crystal  space group  system  functional  remark  result  lab value
orthorhombic HfGa₂  No. 63  -  r²SCAN  without LO-TO splitting  ω_max(Γ) 229 cm^-1  -
ZrVSe2Te2  P2/m  -  HSE06  -  calculated band-gap energy 0.0 eV  -
tetragonal tungstic oxide (WO₃)  No. 113  under biaxial strain of -2.25% in the (100) plane  PET-OMat-S (machine-learned potential)  doubtful  volume 14 Å^3/atom  unstrained WO3 (P21/c): volume 13.24 Å³/atom (diffraction)
rhombohedral K₃RbBeP₂  No. 160  -  r²SCAN+D3(BJ)  -  formation energy per atom -0.5 eV/atom  -